crystal, symmetry, case, theory, remark, result, experiment
Zn2GaBiO6, R3, -, PBEsol, doubtful: the gap is so narrow that the bands may be inverted, conduction-band effective mass 0.16 m_e, -
orthorhombic ordered Fe3Al0.5Ga0.5Ge2, "Immm, No. 71", -, PBEsol, -, density of electronic states g(E) within roughly 0.4 eV on either side of the Fermi level 0.627 states/eV per atom; DOS spin polarization near E_F -54.94 %; Hill-averaged shear modulus G_H 90.48 GPa; aggregate Young's modulus Y (VRH) 229.0 GPa; maximum phonon frequency at Γ (simulation cell) 381.6 cm^-1; maximum local spin moment 1.565 μB, -
tetragonal GaZnMg6, "I4/mmm, No. 139", -, PBEsol, without LO-TO splitting, highest-frequency Γ mode without LO–TO splitting 249 cm^-1, -
trigonal CdYCsCl6, "P312, No. 149", -, PET-OMAD-S+D3(BJ) (machine-learned potential), -, minimum optical phonon frequency ω_min at the Γ point (imaginary modes negative) 29.14 cm^-1, -
CuGePAs, R3m, -, LDA, doubtful: it includes the strain energy of another functional's geometry, enthalpy of formation 0.0 eV/atom, -
orthorhombic Li5NBr2, "Immm, No. 71", -, B1WC, -, calculated minimum direct band gap 3.482 eV, -
SrIr2O6, P-31m, +5.4% shear strain between [11-20] and [1-100], SevenNet-0 (machine-learned potential), without LO-TO splitting, highest-frequency Γ mode without LO–TO splitting 560 cm^-1, -
orthorhombic GaZnNi, "Imma, No. 74", -, PBEsol+DMFT, -, largest persistent d-electron local moment in the paramagnet 0.043 μB; largest instantaneous d-electron local moment 0.943 μB; m*/m_band 1.136, -
orthorhombic AlIrMo, "Imma, No. 74", -, MACE-MPA-0 (machine-learned potential), without LO-TO splitting, highest-frequency Γ mode without LO–TO splitting 309 cm^-1, -
tetragonal Al2GaN3, "I-4m2, No. 119", +2.4% [100] uniaxial strain, r2SCAN, -, c 13.01 Å; calculated density 4.220 g/cm^3; average nearest-neighbor distance 1.905 Å; smallest first-neighbour distance of gallium 1.951 Å; maximum distance from Ga to its first-shell neighbors 1.961 Å; average transverse strain -0.601 %, -
alpha-molybdenum ditelluride, -, "under biaxial strain of -3% in the (0001) plane, other dimensions fixed", LDA (VWN), -, calculated minimum direct band gap 1.080 eV, unstrained MoTe2 (P63/mmc): smallest direct gap = 1.03 eV (room-temperature photoluminescence)
tetragonal In2TaTi3, "P4/mmm, No. 123", at 5 GPa, SCAN+rVV10, -, average volume per atom 17 Å^3/atom, -